1. ZrTiO4 (Pmn21), (100) surface, 5.8 Å film: vdW-DF-C09 valence band maximum below the vacuum level 7.41 eV
2. gallium(II) sulfide (GaS), 2D form: PBE+D3(BJ) valence band maximum below the vacuum level 6.26 eV
3. rhombohedral sodium lanthanum oxide (NaLaO₂) (No. 166), (11-20) surface plane, film thickness 5.4 Å: r²SCAN valence band maximum below the vacuum level 3.47 eV
4. (010) monoclinic AlGaInP₃ surface (No. 8), film thickness 8.0 Å: PBE valence band maximum below the vacuum level 5.47 eV
5. (100) orthorhombic GeSiO₄ surface (No. 65), film thickness 6.1 Å: TPSS valence band maximum below the vacuum level 8.25 eV
6. SnBeP₂, slab cut parallel to the (110) plane, film thickness ~10 Å, plane indexed on the ordered lattice, As replacing the outermost P atoms: PBEsol valence band maximum below the vacuum level 4.92 eV
7. gallium oxide (Ga₂O₃), slab cut parallel to the (100) plane, about 12 Å thick, with aluminum in place of the outermost gallium: HSE06 valence band maximum below the vacuum level 7.96 eV
8. (001) rock-salt lithium bromide surface, film thickness 13.8 Å: PBE valence band maximum below the vacuum level 6.63 eV
9. monoclinic zirconium triselenide (ZrSe₃) (No. 11), 2D form, 1 ML: r²SCAN+D3(BJ) valence band maximum below the vacuum level 5.62 eV
10. indium antimonide (InSb), slab cut parallel to the (110) plane, about 9 Å thick, with arsenic in place of the outermost antimony: PBEsol+D3(BJ) valence band maximum below the vacuum level 4.72 eV
11. hexagonal indium monotelluride (InTe) (No. 194), 2D form, 1 ML: r²SCAN+rVV10 valence band maximum below the vacuum level 5.70 eV
12. (11-20) trigonal Zn₃MgO₄ surface (No. 156), film thickness 8.1 Å: PBEsol valence band maximum below the vacuum level 5.87 eV
13. rhombohedral antimony telluride (Sb₂Te₃) (No. 166), 2D form, 3-layer: r²SCAN valence band maximum below the vacuum level 4.54 eV
14. cubic potassium fluoride (KF) (No. 225), (001) surface plane, film thickness 10.6 Å: HSE06@PBE valence band maximum below the vacuum level 7.83 eV [measured: KF (Fm-3m): ionisation energy 10.44 eV (photoelectric threshold)]
15. (010) orthorhombic Ga₃P₂As surface (No. 44), film thickness 5.9 Å: revPBE valence band maximum below the vacuum level 4.99 eV
16. WSSe (R3m), sheet, 2 layers: HSE06@PBE (remark: doubtful) valence band maximum below the vacuum level 5.81 eV
17. rhombohedral lithium gallium selenide (LiGaSe₂) (No. 160), (11-20) surface plane, film thickness 6.1 Å: optB88-vdW valence band maximum below the vacuum level 5.85 eV
18. ScGaAlN3 (P3m1), (11-20) surface, 9.7 Å film: r²SCAN valence band maximum below the vacuum level 4.67 eV
19. WS2 (P63/mmc), sheet, 2 layers: MS2 valence band maximum below the vacuum level 5.42 eV [measured: WS2 (R3m): ionisation energy 5.74 eV (film, 1 layer)]
20. W3Te2S4, sheet: PBE valence band maximum below the vacuum level 5.00 eV
21. (11-20) wurtzite indium phosphide surface, film thickness 8.4 Å: PBE valence band maximum below the vacuum level 5.38 eV [measured: InP (F-43m): ionisation energy 5.7 eV (sum of gap and electron affinity)]
22. antimony selenide (Sb₂Se₃), 2D form: r²SCAN valence band maximum below the vacuum level 5.38 eV
23. (110) CsCl-type rubidium bromide surface, film thickness 14.4 Å: PBEsol valence band maximum below the vacuum level 5.26 eV
24. (010) monoclinic Al₄AsSb₃ surface (No. 8), film thickness 10.7 Å: HSE03 valence band maximum below the vacuum level 5.26 eV
25. rhombohedral copper indium diselenide (CuInSe₂) (No. 160), (11-20) surface plane, film thickness 8.2 Å: PBE valence band maximum below the vacuum level 4.84 eV [measured: CuInSe2 (I-42d): ionisation energy 5.65 eV (single crystal, (011) face, photoelectron spectroscopy)]
26. GaB2As3 (Imm2), (100) surface, 3.6 Å film: PBE+D3 valence band maximum below the vacuum level 5.25 eV
27. (100) monoclinic AlGaO₃ surface, film thickness 5.8 Å: HSE06@PBE valence band maximum below the vacuum level 8.18 eV
28. orthorhombic cesium peroxide (CsO) (No. 71), (010) surface plane, film thickness 12.7 Å: optB86b-vdW valence band maximum below the vacuum level 2.42 eV
29. (110) tetragonal Na₂HF surface (No. 123), film thickness 4.7 Å: HSE06@PBE valence band maximum below the vacuum level 5.45 eV
30. orthorhombic InS (Pnnm), (001) surface, 7.9 Å film: PBE+D4 valence band maximum below the vacuum level 5.53 eV
31. (100) ferroelectric orthorhombic hafnium oxide surface, film thickness 13.2 Å: PW91 valence band maximum below the vacuum level 7.09 eV
32. BiSb₃S₃Te₃, neutral point defect V_S (next to 2 Bi and 1 Sb) in a sheet, 20-site supercell: WC (remark: doubtful) valence band maximum below the vacuum level 4.86 eV